First-principles data

MgHg2N2 (space group I4/mcm) / DFT-LDA (remark: doubtful: it includes the strain energy of another functional's geometry) / ΔH_f: 1.01 eV atom⁻¹
CuHgO2 (space group P3m1) / MACE-MPA-0 (machine-learned potential) / lowest optical-branch frequency at the BZ center (negative for an imaginary mode): 12.45 cm^-1
monoclinic V3MoS8 (space group C2/m) / DFT-LDA / electronic DOS in a window of about ±0.4 eV centered on the Fermi energy: 0.749 states/eV per atom
zincblende tin monocarbide / LDA (VWN) / m_e*: 0.08 mₑ
hexagonal MoWSe2Te2 (space group P-6m2), +1.5% isotropic strain within the (0001) plane / rSCAN (remark: doubtful: the gap is so narrow that the bands may be inverted) / orientationally averaged effective hole mass (harmonic average): 0.591 mₑ
monoclinic ordered GeS0.5Se0.5 (space group P2_1/m) / rev-vdW-DF2 / shortest center-to-vertex distance in the Se coordination polyhedron: 2.581 angstrom / distance from Se to its farthest first-shell neighbor: 2.597 angstrom
MgZnSeTe (space group Pmm2) / DFT-LDA (remark: without LO-TO splitting) / highest phonon wavenumber at q = 0 (without LO–TO splitting): 294 cm^-1
BaMnSb2 (space group I4/mmm), -1% biaxial strain in the (001) plane / HSE / largest on-site spin moment: 4.303 μ_B; vs experiment: BaMnSb2 (I4/mmm): ordered moment 3.95 μB (for Mn, at 4 K, by neutron diffraction, on a single crystal)